At the PBEsol level, AlLiPI (R3m) shows an atomic volume of 26.1 Å³ per atom. At the r2SCAN level, SnGeSe₂ (R3̄m) shows an atomic volume of 24.6 Å³ per atom. At the PBEsol level, HfTiVN3 (P-3m1) (P-3m1 order with 33% unlike pairs) shows an atomic volume of 9.7 Å³ per atom. According to r2SCAN, BaHfTi2O7 (Imma) has an atomic volume of 12.3 Å³ per atom. According to Stillinger-Weber (force field), cubic ZnS (biaxial ε∥ = +1%, (001) plane) has an atomic volume of 19.9 Å³ per atom. As measured, unstrained ZnS (F-43m) has a volume of 19.84 Å³/atom (diffraction). At the SevenNet-0 (machine-learned potential) level, GaAlN₂ (gallium aluminum nitride) (P3m1) (ε_[11̄00] = +2.4%, uniaxial) shows an atomic volume of 11.3 Å³ per atom. At the PBEsol level, Fe4PtNi3 (I4/mmm) shows an atomic volume of 11.5 Å³ per atom. According to Stillinger-Weber (force field), CdZnSe2 (P63mc) has an atomic volume of 25.1 Å³ per atom. At the rev-vdW-DF2 level, SnMoS₄ (tin molybdenum sulfide) (P6̄m2) (biaxial ε∥ = -1.2%, (0001) plane) shows an atomic volume of 19.6 Å³ per atom. According to LDA, InBP₂ (R3m) has an atomic volume of 17.6 Å³ per atom. At the PBE level, Ni₆ScAsP₃ (P6̄m2) (ε_[0001] = -1.2%, uniaxial) shows an atomic volume of 12.5 Å³ per atom. According to PBE, ScTaO₄ (scandium tantalum oxide) (P2₁) (ε_[100] = +1%, uniaxial) has an atomic volume of 11.2 Å³ per atom. At the PBE level, TiMnN (titanium manganese nitride) (I4̄m2) shows an atomic volume of 11.6 Å³ per atom. According to PBE, Pr3Ni4Ge4 (Immm) has an atomic volume of 19.0 Å³ per atom. According to PBE+D4, GaAuSeTe (P4/mmm) has an atomic volume of 22.0 Å³ per atom. According to PBEsol, PtRuGeSi (P2₁) has an atomic volume of 13.9 Å³ per atom.